Q: What does r2SCAN+rVV10 give for tetragonal thallium indium aluminum phosphide Tl2InAlP4 (I-4, #82)?
A: The elastic shear modulus is 34 GPa and the E-modulus is 88 GPa.

Q: What does r2SCAN+rVV10 give for half-Heusler titanium cobalt antimonide (F-43m, #216)?
A: The elastic shear modulus is 87 GPa and the E-modulus is 220 GPa.
In experiments on it, the Young's modulus is 196 GPa (sound velocities).

Task: estimate the DFT-r2SCAN result for tetragonal chromium tin niobium oxide CrSnNbO6 (P42nm, #102).
Answer: elastic shear modulus 105 GPa and E-modulus 273 GPa

Q: What does DFT-r2SCAN give for Ni8IrAl8Si2 (R3m)?
A: The elastic shear modulus is 79 GPa and the E-modulus is 207 GPa.

Task: estimate the r2SCAN+U+rVV10 result for rhombohedral manganese vanadium oxide Mn23V2O50 (R-3, #148).
Answer: elastic shear modulus 35 GPa and E-modulus 86 GPa

Q: What does DFT-r2SCAN give for trigonal titanium iron silicide TiFe3Si2 (P-3m1, #164)?
A: The elastic shear modulus is 171 GPa and the E-modulus is 419 GPa.

Task: estimate the DFT-r2SCAN result for tetragonal strontium iridium aluminum silicide SrIr4Al2Si2 (P4/nmm, #129).
Answer: elastic shear modulus 111 GPa and E-modulus 270 GPa

Task: estimate the r2SCAN+rVV10 result for trigonal sodium lithium antimonide Na3Li3Sb2 (P3m1, #156).
Answer: elastic shear modulus 19 GPa and E-modulus 46 GPa

Q: What does r2SCAN+D4 give for monoclinic CuTe2I (P21/c, #14)?
A: The elastic shear modulus is 11 GPa and the E-modulus is 28 GPa.

Q: What does r2SCAN+rVV10 give for monoclinic Ca2SrGeI2 (C2/m, #12)?
A: The elastic shear modulus is 13 GPa and the E-modulus is 34 GPa.

Q: What does DFT-r2SCAN give for cubic intermetallic YScRu2 (Fm-3m, #225)?
A: The elastic shear modulus is 53 GPa and the E-modulus is 141 GPa.

Task: estimate the DFT-r2SCAN result for hexagonal potassium rhodium oxide KRh3O6 (P63/m, #176).
Answer: elastic shear modulus 22 GPa and E-modulus 59 GPa

Q: What does DFT-r2SCAN give for orthorhombic Zn16Cd16OTe31 (Cmm2, #35)?
A: The elastic shear modulus is 18 GPa and the E-modulus is 49 GPa.

Task: estimate the r2SCAN+rVV10 result for orthorhombic lanthanum yttrium cadmium selenide LaYCdSe4 (Imma, #74).
Answer: elastic shear modulus 17 GPa and E-modulus 46 GPa

Task: estimate the r2SCAN+rVV10 result for cubic SiB31P32 (P-43m, #215).
Answer: elastic shear modulus 140 GPa and E-modulus 330 GPa

Q: What does DFT-r2SCAN give for UV30C30H (R-3)?
A: The elastic shear modulus is 179 GPa and the E-modulus is 446 GPa.